Computed values

We ran PET-OMat-S (machine-learned potential) on LuNiPd3In in R3m and found that its heat of formation is -0.60 eV atom⁻¹.
When HfPd$_3$Se$_6$Te$_2$ in P1 is calculated with PET-OMAD-S (machine-learned potential), the lowest optical-branch frequency at the BZ center (negative for an imaginary mode) is 28.51 1/cm.
Measurements on Co0.75Mn0.25 (alloy, Fm-3m) find a saturation moment per atom of 0.5 μB (magnetisation). We ran optB86b-vdW on Co$_3$Mn in R$\bar{3}$m and found that its magnetic moment is 1.70 μB/atom.
We ran PET-OMat-S (machine-learned potential) on CaCl$_3$Li in Cmc2$_1$ (remark: doubtful: it includes the strain energy of another functional's geometry) and found that its heat of formation is -2.27 eV atom⁻¹.